DFT results

When CdHgS<sub>2</sub> (space group P3m1, #156) (uniaxial strain ε = -2% along [0001]) is calculated with GGA-PBE (remark: without LO-TO splitting), the top zone-centre optical mode is 286 cm-1.
We ran GGA-PBE on WC-type MoP (under 2.5 GPa pressure) (remark: without LO-TO splitting) and found that its top zone-centre optical mode is 405 cm-1. When MoP (P-6m2) at ambient pressure is measured, the highest zone-centre phonon is 409 cm⁻¹ (single crystal, Raman at room temperature).
When HgZnTe<sub>2</sub> (space group R3m, #160) (+2% (0001) biaxial strain) is calculated with GGA-PBEsol (remark: without LO-TO splitting), the top zone-centre optical mode is 172 cm-1.
When BAlAsBi (space group P3m1, #156) is calculated with GGA-PBEsol (remark: without LO-TO splitting), the top zone-centre optical mode is 706 cm-1.
When VAg3 (space group Pm-3m) is calculated with GGA-PBE (remark: without LO-TO splitting), the top zone-centre optical mode is 182 cm-1.
We ran MACE-MPA-0 (machine-learned potential) on HgPbSe<sub>2</sub> (space group P3m1, #156) (remark: without LO-TO splitting) and found that its top zone-centre optical mode is 136 cm-1.
When MgZnSSe (space group P3m1, #156) (+1.5% (0001) biaxial strain) is calculated with GGA-PBE (remark: without LO-TO splitting), the top zone-centre optical mode is 327 cm-1.
We ran GGA-PBEsol on MgAl2O4 spinel (space group Fd-3m) (-1.5% biaxial strain in the (001) plane) (remark: without LO-TO splitting) and found that its top zone-centre optical mode is 757 cm-1. Measurements on unstrained MgAl2O4 (cubic spinel, Fd-3m) find a highest zone-centre phonon of 782 cm⁻¹ (single crystal, Raman spectroscopy).
We ran GGA-PBE on BAl<sub>2</sub>NP<sub>2</sub> (space group P3m1, #156) (remark: without LO-TO splitting) and found that its top zone-centre optical mode is 859 cm-1.
When CePrH<sub>4</sub> (space group R-3m, #166) is calculated with PET-OMat-S (machine-learned potential) (remark: without LO-TO splitting), the top zone-centre optical mode is 1005 cm-1.
We ran r²SCAN on wolframite InTaO<sub>4</sub> (remark: without LO-TO splitting) and found that its top zone-centre optical mode is 820 cm-1. In the lab, it shows a highest zone-centre phonon of 829 cm⁻¹ (powder, Raman scattering).
When ZrN (space group Fm-3m, #225) (keeping the TiN lattice) is calculated with GGA-PBEsol (remark: without LO-TO splitting), the top zone-centre optical mode is 741 cm-1.